Calculated properties

LaRhGe₃ [I4mm] by PET-OMAD-S (machine-learned potential) (remark: without LO-TO splitting) -> maximum zone-center phonon frequency (no LO-TO splitting) 260 cm⁻¹ [measured: highest zone-centre phonon = 267.1 cm⁻¹ (body-centred tetragonal, non-centrosymmetric, single crystal, 10 K, Raman scattering)]
LaPdGeC [P4/nmm] by DFT-PBEsol -> elastic tensor component C33 209.2 GPa, elastic tensor component C44 50.69 GPa, Poisson's ratio from the Hill-averaged bulk and shear moduli 0.324, aggregate compressional wave velocity VP 4.897 km/s, transverse wave speed cT in a polycrystalline solid 2.501 km/s, elastic Debye temperature θD 318.8 K